B2 TiRu (space group Pm-3m)
functional: LDA
E_f: -0.8 eV/atom
lab value: formation enthalpy = -154 kJ/mol (by calorimetry)

niobium phosphide (NbP) (space group Fm-3m)
functional: PBEsol
density: 6.501 g/cm3
average distance from each atom to its closest neighbor: 2.510 Å
unit cell dimension a: 5.021 Å
average nearest-neighbor distance at the 6-coordinate P site: 2.510 Å
lab value: NbP (tetragonal, I41md): density = 6.5 g/cm³ (298 K)

Si1 Te1 Zn3 (space group Pmmm)
functional: PET-MAD-S 1.6 (machine-learned potential)
remark: doubtful: it relaxed to a cell whose proportions differ from the given one's by over 8%
bulk modulus K: 47 GPa

Mg2 S6 V1 Zr1 (space group R3)
functional: PBE
electronic density of states near the Fermi level (within about 0.2 eV): 0.480 states/eV per atom
spin polarization near the Fermi level: 100 %
largest atomic spin magnetic moment: 1.020 Bohr magnetons